First-principles data

crystal; space group; system; measured; method; remark; result
oxygen-bridged dimer Cl-Si(NH)-O-Si-OH strained by +2%; -; -; -; PBE; -; strain and crowding energy 0.50 eV per dimer
Pd3Bi; Pmma, no. 51; H interstitial (H_i); -; r2SCAN; -; "binding energy of one added H atom -0.11 eV; volume that one added H atom takes up 4.9 Å³; change of the cell's net moment with one H atom added 0.00 μB"
TlHF2; I4/mcm; -; -; HSE06; -; calculated least direct gap 4.61 eV
delafossite SmCuO2; -; -; -; HSE06; 4f levels left out; calculated least direct gap 3.89 eV
AlSbO4 (aluminum antimonate); Cmmm, no. 65; -; -; optB86b-vdW; -; formation energy -2.23 eV/atom
Cs3Cd2Cl2F5; I4/mmm, no. 139; -; -; HSE06; -; calculated least direct gap 5.16 eV
K4MoO5; P-1, no. 2; -; -; HSE06; -; calculated band gap 4.35 eV
Cs3NbF8; I-42m, no. 121; -; -; r2SCAN; -; "depth of the self-trapped hole's level 3.93 eV; hole self-trapping energy 1.62 eV"
silicon (001) surface with 1 fluorine, 1 silicon and 1 hydrogen atoms added (geometry 58873f); -; -; -; our DFT code (PBEsol); -; energy from the start -1.56 eV
Nb-doped (10^20.7 cm⁻³) MoS2 alloyed with 45% WS2 and grown at 900 °C with an anion share of 1; -; -; -; VASP (PBEsol); -; "log10 of the holes per cm³ 20.70; log10 of the solubility per cm³ 20.76; supersaturation -0.0398 eV"
ilmenite-type LiTaO3; R-3; -; LiTaO3 (R3c): volume 10.56 Å³/atom (diffraction); r2SCAN; -; volume 11.2 Å³/atom
Ba2CdO2Br2; C2/m; -; -; r2SCAN+rVV10; -; "binding energy of a hydrogen-like donor 90.69 meV; orbital radius of a hydrogen-like donor 8.8 Å; static permittivity that screens a point charge 9.7"